Ag2SeBr6 [Fm-3m, No. 225] was studied in HSEsol, where its computed minimum direct band gap equals 2.140 eV.
A two-dimensional (2D) nanosheet of lead(II) selenide was studied in DFT (PBEsol), where its computed minimum direct band gap equals 1.105 eV.
In the lab, unstrained SnS2 (CdI2 type (C6), P-3m1) shows a smallest direct gap of 2.88 eV (direct transition, optical absorption). Within HSE06 hybrid DFT, 2H-tin(IV) sulfide (-0.5% strain applied along the [1-100] axis) is found to have a computed minimum direct band gap of 2.454 eV.
Within HSE06@PBE, TeSO6 [R-3, No. 148] (under an applied pressure of 3 GPa) is found to have a computed minimum direct band gap of 3.076 eV.
Within DFT-LDA, ScInN2 [P4/mmm, No. 123] is found to have a computed minimum direct band gap of 0.977 eV.
Within HSE06 hybrid DFT, SnGeHfSiO8 [Imm2, No. 44] is found to have a computed minimum direct band gap of 3.799 eV.
As measured, MgZnO2 (alloy, P63mc) has a band gap of 4.5 eV (film). Within GLLB-SC, MgZnO2 [Cm, No. 8] (-1% strain applied along the [100] axis) is found to have a computed minimum direct band gap of 4.262 eV.
In experiments on La2O3 (C-form, Ia-3), the optical gap is 5.6 eV (film, onset of strong absorption, UV absorption edge). Within GW (G₀W₀@PBE), hexagonal lanthanum(III) oxide [P-3m1, No. 164] (+2% strain applied along the [11-20] axis) is found to have a computed minimum direct band gap of 5.273 eV.
When unstrained MnO2 (β, P42/mnm) is measured, the band gap is 0.26 eV. ramsdellite MnO2 [Pnma] (+3% biaxial strain in the (001) plane) was studied in PBE+U, where its computed minimum direct band gap equals 1.748 eV.
Within r2SCAN+SOC, Cd4Se3Te [P3m1, No. 156] (+3% strain applied along the [0001] axis) (remark: doubtful: the gap is so narrow that the bands may be crossed or inverted) is found to have a computed minimum direct band gap of 0.136 eV.
In experiments on unstrained Si3N4 (P31c), the optical gap is 5.6 eV (powder, diffuse reflectance edge). α-silicon nitride [P31c, No. 159] (-3% [1-100] uniaxial strain, lateral dimensions fixed) was studied in r2SCAN meta-GGA, where its computed minimum direct band gap equals 5.554 eV.
Within DFT (PBEsol), Li4TaBiNb2O12 [R3, No. 146] (-1.5% strain applied along the [0001] axis) is found to have a computed minimum direct band gap of 2.166 eV.
Within PBE0@PBE, TlBiI4 [Cmmm, No. 65] is found to have a computed minimum direct band gap of 2.127 eV.
In3Al2P3As2 [Cm] (+1.5% biaxial strain in the (001) plane) was studied in DFT (PBE), where its computed minimum direct band gap equals 0.894 eV.
W2Mo2Se3Te5 [P3m1] was studied in MS2, where its computed minimum direct band gap equals 0.804 eV.
As measured, unstrained InS (β, orthorhombic) has a smallest direct gap of 2.58 eV. Within r2SCAN0, indium monosulfide [C2/m, No. 12] (under biaxial strain of -0.5% in the (001) plane) is found to have a computed minimum direct band gap of 3.075 eV.